Computed values

r2SCAN gives Hg2SSe (P3m1) (remark: without LO-TO splitting) a highest phonon wavenumber at q = 0 (without LO–TO splitting) of 240 cm-1.
WC predicts that CuZrSn (P6₃mc) has a density of electronic states g(E) within roughly 0.2 eV on either side of the Fermi level of 0.422 states/eV per atom.
PET-OMat-S (machine-learned potential) predicts that IrAgCuAl (F-43m) (on the lattice of IrPdCuAl) has a min. optical phonon freq. at Γ (imag. as negative) of 143.6 cm-1.
PBEsol on HSE06 bands with spin–orbit coupling predicts that InGa₂P₃ (I-4m2) has an orientation-averaged electron mobility at 300 K of 2091 cm2/V·s, an electron mobility in the ab plane at 300 K of 2262 cm2/V·s, a μe along c at 300 K of 1750 cm2/V·s, a mean mobility of electrons parallel to the strained plane at T = 300 K of 2262 cm2/V·s, a μe,⊥(300 K) along the strain-plane normal of 1750 cm2/V·s and a directionally averaged hole mobility at 300 K of 273.1 cm2/V·s.
HSE06 predicts that ZnRuGa (Cmcm) has a density of electronic states g(E) within roughly 0.2 eV on either side of the Fermi level of 0.294 states/eV per atom.
PET-OMat-S (machine-learned potential) gives HfRuCoP₂ (I-4m2) (remark: without LO-TO splitting) a highest phonon wavenumber at q = 0 (without LO–TO splitting) of 528 cm-1.
LC-ωPBE predicts that Cd₃In₂GaAs₃S₃ (Cm) has a calculated E_gap of 5.4 eV.
r2SCAN+SOC predicts that PtRhCuAl₃ (I4/mmm) has a heat of formation of -0.8 eV per atom.
PBEsol gives Ta₃Nb₂Ag (P4/mmm) an incompressibility of 185 GPa.
PBEsol gives GaGe₂P (I-42d) (remark: without LO-TO splitting) a highest phonon wavenumber at q = 0 (without LO–TO splitting) of 360 cm-1.
r2SCAN predicts that Zr₂MoPt (Fm-3m) has a heat of formation of -0.6 eV per atom.
r2SCAN gives LiBaTlSb₂ (I-4m2) (remark: doubtful) a c-axis lattice parameter of 14.12 angstrom.
PET-OMat-S (machine-learned potential) gives BaSrHgAs₂ (Cmc2₁) a heat of formation of -0.9 eV per atom.
PBEsol on HSE06 bands with spin–orbit coupling predicts that boron nitride (F-43m) has an orientation-averaged electron mobility at 300 K of 1260 cm2/V·s and a directionally averaged hole mobility at 300 K of 374.7 cm2/V·s. Experiment gives it an electron mobility of 200 cm²/(V s) (zincblende, n-type, highest achieved, donor density 6e16 cm-3) and a hole mobility of 500 cm²/(V s) (cubic, 300 K, p-type, acceptor concentration 5e18 cm-3).
r2SCAN+D3(BJ) gives N₂S₃O (Cc) (at 4 GPa) a cell parameter a of 7.112 angstrom, a b-axis lattice constant of 8.504 angstrom, a c-axis lattice parameter of 6.814 angstrom, a D_calc of 2.541 g/cm3, a mean nearest-neighbour distance of 1.547 angstrom and a minimum first-shell distance around N of 1.556 angstrom. Measurements on N2S3O (Cc) find a = 7.617, b = 9.23, c = 7.05 Å (93 K, X-ray diffraction, on the paper's own axes).
PBEsol predicts that dicobalt silicide (Fm-3m) (on the lattice of Ir2Si) has a mean nearest-neighbour distance of 2.423 angstrom and an average distance from the Co site to its 4 nearest neighbors of 2.423 angstrom.
PET-OMat-S (machine-learned potential) gives Sr₂LaSi₆ (P6/mmm) an incompressibility of 52 GPa.
r2SCAN gives LiTiPtAl (F-43m) an electron effective mass of 0.72 m₀.
r2SCAN gives Rb₂LiAlF₆ (Fm-3m) a low-frequency dielectric constant of 10.
r2SCAN gives Pb3Ge2Sn (P3m1) a D_calc of 7.197 g/cm3, a mean nearest-neighbour distance of 2.746 angstrom, a cell parameter a of 4.340 angstrom, a c-axis lattice parameter of 25.05 angstrom and an average distance from the Pb site to its 4 nearest neighbors of 3.009 angstrom.
HSE06 predicts that PdIn₂ (Fm-3m) has an atomic volume of 22 Å^3/atom.
PBEsol gives Pt₃Rh (Pm-3m) a heat of formation of 0.0 eV per atom.
PBEsol gives Cs₃SO₄F (P-43m) an incompressibility of 26 GPa.
r2SCAN predicts that TaV2CN2 (Cm) (on the lattice of TaNb2CN2) has a calculated E_gap of 0.0 eV.
PET-OMat-S (machine-learned potential) predicts that tetragonal lanthanum vanadate (I4₁/amd) has a min. optical phonon freq. at Γ (imag. as negative) of 102.6 cm-1.
HSE06 predicts that MgHgO₂ (P6₃/mmc) has a calculated min. direct gap of 3.350 eV.
PBEsol gives Mg₂B (R-3m) a ρph(300 K) in the ab plane of 5.779 μΩ-cm, a c-axis resistivity due to electron-phonon scattering at 300 K of 10.18 μΩ-cm, a λep of 0.300 and a 300 K electron mean free path of 19.44 nm.
HSE06 predicts that Ga₆AlAsSb₆ (Imm2) has a min. optical phonon freq. at Γ (imag. as negative) of 41.57 cm-1.
r2SCAN gives La3Bi2Se (Immm) (remark: without LO-TO splitting) a highest phonon wavenumber at q = 0 (without LO–TO splitting) of 138 cm-1.
r2SCAN gives GeSi10C (P3m1) (-3% biaxial strain in the (0001) plane) a min. optical phonon freq. at Γ (imag. as negative) of 69.06 cm-1.
HSE06 predicts that beta-CuCNS (R3m) has a calculated E_gap of 3.5 eV. When it is measured, the band gap is 3.6 eV (beta, hexagonal (rhombohedral), powder, UV-visible absorption).
LDA predicts that Cs2Pb2BrCl5 (Cm) has an atomic volume of 31 Å^3/atom.